Simulation summary

Mn3GeH in Pm-3m by r2SCAN → largest atomic moment 2.96 μB, magnetisation 0.00 T, size of the spin polarisation at Fermi level 0.0 %, lead of parallel spins over the best other order -71 meV per magnetic atom
Ni3Cu in Pm-3m by r2SCAN → largest atomic moment 0.62 μB, magnetisation 0.47 T, size of the spin polarisation at Fermi level 62 %, lead of parallel spins over the best other order 52 meV per magnetic atom
Ca2ScSi2 in P4/mbm by r2SCAN → largest atomic moment 0.18 μB, magnetisation 0.00 T, size of the spin polarisation at Fermi level 0.0 %, lead of parallel spins over the best other order -1 meV per magnetic atom
ilmenite-type nickel titanium trioxide by r2SCAN+U → largest atomic moment 1.69 μB, magnetisation 0.00 T, lead of parallel spins over the best other order -2 meV per magnetic atom [measured: ordered moment 2.3 μB (for Ni, neutron diffraction), saturation moment per atom 0.446 μB (in a saturating field, 1.5 K, pulsed-field magnetisation)]
ScHf3Cd4 in I4/mmm by r2SCAN (remark: the magnetic order is undecided) → largest atomic moment 0.25 μB, magnetisation 0.06 T, size of the spin polarisation at Fermi level 33 %, lead of parallel spins over the best other order 1 meV per magnetic atom
CrSiB in Cmcm by r2SCAN → largest atomic moment 0.51 μB, magnetisation 0.00 T, size of the spin polarisation at Fermi level 0.0 %, lead of parallel spins over the best other order -17 meV per magnetic atom
LaNiO3 in R-3c by r2SCAN+U → largest atomic moment 1.19 μB, magnetisation 0.20 T, size of the spin polarisation at Fermi level 100 %
Li2CrP2 in P6_3/mmc by r2SCAN → largest atomic moment 1.91 μB, magnetisation 0.00 T, size of the spin polarisation at Fermi level 0.0 %, lead of parallel spins over the best other order -74 meV per magnetic atom
Sc6Ir7Al16 in Fm-3m by r2SCAN (remark: the magnetic order is undecided) → largest atomic moment 0.07 μB, magnetisation 0.02 T, size of the spin polarisation at Fermi level 37 %, lead of parallel spins over the best other order 2 meV per magnetic atom
ZnMnF4 in P-4m2 by r2SCAN+U → largest atomic moment 4.19 μB, magnetisation 0.00 T, lead of parallel spins over the best other order -11.4 meV per magnetic atom
LiMg2Zr in P4/mmm by r2SCAN (remark: the magnetic order is undecided) → largest atomic moment 0.55 μB, magnetisation 0.00 T, size of the spin polarisation at Fermi level 0.0 %, lead of parallel spins over the best other order -2.2 meV per magnetic atom
CuScO3 in P6_3/mmc by r2SCAN+rVV10 → largest atomic moment 0.15 μB, magnetisation 0.06 T, size of the spin polarisation at Fermi level 77 %, lead of parallel spins over the best other order 2 meV per magnetic atom
KCuOF2 in P4/mmm by r2SCAN → largest atomic moment 0.58 μB, magnetisation 0.25 T, size of the spin polarisation at Fermi level 66 %, lead of parallel spins over the best other order 23 meV per magnetic atom
LiTcN2 in I-42d by r2SCAN → largest atomic moment 0.24 μB, magnetisation 0.00 T, size of the spin polarisation at Fermi level 0.0 %, lead of parallel spins over the best other order -5 meV per magnetic atom
Lu2NiBeB8 in Amm2 by r2SCAN → largest atomic moment 0.55 μB, magnetisation 0.09 T, size of the spin polarisation at Fermi level 42 %, lead of parallel spins over the best other order 28 meV per magnetic atom
lanthanum manganese oxide (LaMnO3) in Imma by r2SCAN → largest atomic moment 3.39 μB, magnetisation 0.78 T, size of the spin polarisation at Fermi level 100 %, lead of parallel spins over the best other order 65.7 meV per magnetic atom [measured: LaMnO3 (Pnma): ordered moment 3.7 μB (for Mn)]